Calculations on Cu$_3$Al$_4$ (space group C2/m) with PBEsol yield a V/N of 15 Å³ per atom.

Calculations on Lu$_2$PdGa$_8$ (space group P4/mmm) with PET-OMat-S (machine-learned potential) yield a V/N of 19 Å³ per atom.

Calculations on Pb3ZrTi2Se9 (space group P-3m1) with MACE-MPA-0 (machine-learned potential) yield a V/N of 27 Å³ per atom.

Calculations on SiGe (space group Pm) (-2% uniaxial strain along [001]) with PBEsol yield a V/N of 21 Å³ per atom.

With PBEsol, we obtain for Hf$_2$VCN$_2$ (space group I4mm) (remark: not the ground state) a V/N of 11 Å³ per atom.

Calculations on Mn$_2$CuAuIn$_8$ (space group P422) with PET-OMat-S (machine-learned potential) yield a V/N of 21 Å³ per atom.

Calculations on Ti$_2$NbVO$_8$ (space group Cmm2) (uniaxial [010] strain of +3.6%) with MACE-MPA-0 (machine-learned potential) yield a V/N of 12 Å³ per atom.

Calculations on KLuSeTe (space group Pmm2) with PBE yield a V/N of 43 Å³ per atom.

Calculations on VCrSe$_2$ (space group C2/m) (uniaxial [010] strain of -1.2%) with PET-OMat-S (machine-learned potential) yield a V/N of 18 Å³ per atom.

With PET-MAD-S 1.6+D3(BJ) (machine-learned potential), we obtain for In$_2$GaPAs$_2$ (space group P$\bar{4}$m2) (+1% isotropic strain within the (001) plane) a V/N of 25 Å³ per atom.

With PBEsol, we obtain for Rb$_2$DyCuCl$_6$ (space group Fm$\bar{3}$m) a V/N of 26 Å³ per atom.

With PBEsol, we obtain for LaVGe$_4$ (space group F222) a V/N of 19 Å³ per atom.

With PET-OMat-S (machine-learned potential), we obtain for PtRu2GaAl2 (space group Cmmm) a V/N of 14 Å³ per atom.

With PBE, we obtain for SnSi$_4$CGe$_4$ (space group R3m) (P = 9 GPa) a V/N of 19 Å³ per atom.

With PET-OMat-S (machine-learned potential), we obtain for sodium ferrite (space group C2/m) (uniaxial [001] strain of -1%) a V/N of 11 Å³ per atom. When unstrained NaFeO2 (Pna21) is measured, the volume is 13.60 Å³/atom (diffraction).

With PBE, we obtain for CuMnO$_2$ (space group P$\bar{1}$) (uniaxial [001] strain of +3%) a V/N of 12 Å³ per atom. As measured, unstrained CuMnO2 (C2/m) has a volume of 11.38 Å³/atom (diffraction).

With PET-OMat-S (machine-learned potential), we obtain for SiWO$_5$ (space group I4mm) a V/N of 15 Å³ per atom.

Calculations on AuScNI (space group R3m) with r²SCAN+rVV10 yield a V/N of 19 Å³ per atom.

With PBE, we obtain for ordered Hg$_2$SnS$_{2.5}$Te$_{0.5}$ (space group P3m1) a V/N of 24 Å³ per atom.

Calculations on ordered ZnSe$_{0.25}$Te$_{0.75}$ (space group I$\bar{4}$2m) with Stillinger-Weber (force field) yield a V/N of 27 Å³ per atom.

With PBEsol, we obtain for rocksalt aluminum monophosphide a V/N of 16 Å³ per atom.

With r²SCAN, we obtain for cadmium zirconate (space group Pm$\bar{3}$m) a V/N of 14 Å³ per atom.

With PET-MAD-S 1.6+D3(BJ) (machine-learned potential), we obtain for LiSbO2 (space group P3m1) (at 1 GPa) (remark: doubtful: it relaxed to a cell whose proportions differ from the given one's by over 8%) a V/N of 16 Å³ per atom.

Calculations on scandium orthoniobate (space group P$\bar{4}$m2) with PBEsol yield a V/N of 10 Å³ per atom.